Calculated properties

At the DFT (LDA) level, GePt$_2$Si in Pmc2$_1$, #26 (-1.5% axial strain in the [010] direction) shows a longest distance from Si to its first shell of neighbours of 2.953 Å and a mean transverse strain of 0.531 %. According to DFT-PBEsol, 2H-BaMnO3 in P63/mmc (spins alternating (0001) planes) has a net magnetic moment of 0.00 μB/atom. According to DFT (LDA), GeHf$_2$O$_8$Si in I-4, #82 has a mean electron effective mass of 1.17 m_e. According to EAM (force field), D023 zirconium trialuminide (under 2 GPa pressure) has a volume of 17.9 Å³/atom. As measured, ZrAl3 (I4/mmm) at ambient pressure has a volume of 17.34 Å³/atom (diffraction). At the DFT-PBEsol level, Al$_4$CuRu in P2$_1$/m, #11 shows a shortest distance from Al to its first shell of neighbours of 2.470 Å and a longest distance from Al to its first shell of neighbours of 3.104 Å. According to MACE-MPA-0 (machine-learned potential), AlB2-type scandium diboride (-1.5% axial strain in the [1-100] direction) has an energy relative to the unstrained cell of 3.268 meV/atom and a uniaxial stress, positive in tension of -6.989 GPa. At the MS2 level, an atomically thin sheet of GeS$_2$Se$_2$Ti (same cell size and shape as SnGeS$_2$Se$_2$) shows a work function of 6.37 eV. According to DFT-PBE, Mg$_2$Pb$_3$Se$_5$ in I4/mmm, #139 has a mean electron effective mass of 0.21 m_e. At the DFT-PBE level, L12 CuPt$_3$ in Pm-3m, #221 ([110], [001] shear strain component = +2.4%) shows a density of states within about 0.2 eV of the Fermi level of 0.859 states/eV per atom, an energy relative to the unstrained cell of 2.624 meV/atom and a shear stress of 2.373 GPa. At the r2SCAN+D4 level, AuCl$_3$CsCu in Ama2, #40 shows a computed band gap of 1.31 eV. At the DFT-PBEsol level, MgO$_2$Sn in P3m1, #156 shows a formation energy of -1.78 eV/atom. According to DFT-r2SCAN, AuGaSeTe in P4/mmm, #123 has a density of states within about 0.2 eV of the Fermi level of 0.357 states/eV per atom and a mean Fermi velocity of 10.80 10⁵ m/s.